formula & space group & case & experimental value & method & remark & result \\
\hline
Au$_{2}$CuRuLa$_{4}$ & Pmm2, No. 25 & - & - & HSE & - & D(E) averaged from about 0.4 eV below to about 0.4 eV above E$_{F}$ 0.610 states/eV per atom; excess enthalpy over a mechanical mixture of Pmm2 La$_{4}$RuCu$_{3}$ and Pmm2 La$_{4}$RuAu$_{3}$ -4.961 meV per atom \\
CaSrGe & P4/nmm, No. 129 & - & - & r²SCAN & - & hole effective mass (harmonic mean over directions) 0.434 mₑ \\
ordered In$_{0.5}$Ga$_{0.5}$P & P1, No. 1 & - & In0.5Ga0.5P (alloy, F-43m): band gap 1.9 eV (295 K) & GGA-PBEsol & - & calculated widest DOS gap near the Fermi level E$_{F}$ 0.990 eV; calculated highest occupied to lowest unoccupied eigenvalue gap 0.990 eV \\
CrMo & - & (010)-oriented film, ~11 Å thick ({110} of the parent cubic lattice), outermost Cr replaced by Ta & - & GGA-PBEsol & - & mean nearest-neighbor separation 2.571 Å; out-of-plane distance between the outermost atoms 8.731 Å; nearest-neighbour distance from a substitution site to the rest of the slab 2.571 Å \\
Zn5Se3Te2 & R3m & neutral Se-on-Te antisite (site 1 of 2), 40-atom cell, from the pure elements & - & r2SCAN+SOC & doubtful: it includes the strain energy of another functional's geometry & formation energy E$_{f}$ -0.6 eV \\
YFePdSi2 & I-4m2 & (100) surface, 9.9 Å film & - & HSE & doubtful & work function φ 4.2 eV \\
anti-PbCl2-type rubidium telluride(010) & - & thickness t = 11.0 Å & - & vdW-DF3-opt2 & doubtful: it includes the strain energy of another functional's geometry & surface formation energy 0.3 J/m2 \\
NaKCsP & P-3m1, No. 164 & neutral point defect K$_\text{Na}$, 32-atom simulation cell, with respect to the elemental phases & - & GGA-PBEsol & - & formation energy E$_{f}$ 0.4 eV \\
Ga$_{8}$Te$_{5}$Se$_{2}$S & Pm, No. 6 & - & - & r2SCAN+D3(BJ) & - & hole effective mass (harmonic mean over directions) 0.313 mₑ; excess enthalpy over a mechanical mixture of Pm Ga$_{8}$Te$_{5}$Se$_{3}$ and Pm Ga$_{8}$Te$_{5}$S$_{3}$ 1.687 meV per atom \\
Ru$_{3}$Ta$_{2}$Si$_{2}$ & R3m, No. 160 & neutral point defect Si$_\text{Ru}$ (site 1 of 3), 28-atom supercell & - & DD-r2SCANH & - & calculated widest DOS gap near the Fermi level E$_{F}$ 0.521 eV; calculated highest occupied to lowest unoccupied eigenvalue gap 0.000 eV \\
Co$_{2}$Fe$_{3}$Mn(010) & Cmmm, No. 65 & thickness t = 6.0 Å & - & r²SCAN & - & D(E) averaged from about 0.2 eV below to about 0.2 eV above E$_{F}$ 0.813 states/eV per atom; degree of spin polarisation around E$_{F}$ -59.77 %; max. atomic spin moment m$_{s}$ 3.243 μ_B \\
AgCuAl₂Te₄ (100) surface & #121 & slab thickness = 9.1 Å & - & GGA-PBEsol & - & calculated band gap 0.6 eV \\
RhKTe$_{2}$ & R-3m, No. 166 & point defect Mn$_\text{Rh}$, 1-in-7 replacement & - & r2SCAN+rVV10 & - & total spin moment per cell 4 μ_B; max. atomic spin moment m$_{s}$ 4.193 μ_B \\
AlPdZrLi & F-43m, No. 216 & point defect Hf$_\text{Zr}$, 1-in-8 replacement & - & LMBJ & - & calculated widest DOS gap near the Fermi level E$_{F}$ 0.839 eV; calculated highest occupied to lowest unoccupied eigenvalue gap 0.839 eV \\
ZnPt$_{5}$ & P4/mmm, No. 123 & - & - & PET-OMat-S (machine-learned potential) & without LO-TO splitting & top zone-centre optical mode 206 cm^-1 \\
MnTlAsI$_{6}$ & P312, No. 149 & - & - & GGA-PBEsol & - & E$_{form}$ -0.5 eV per atom \\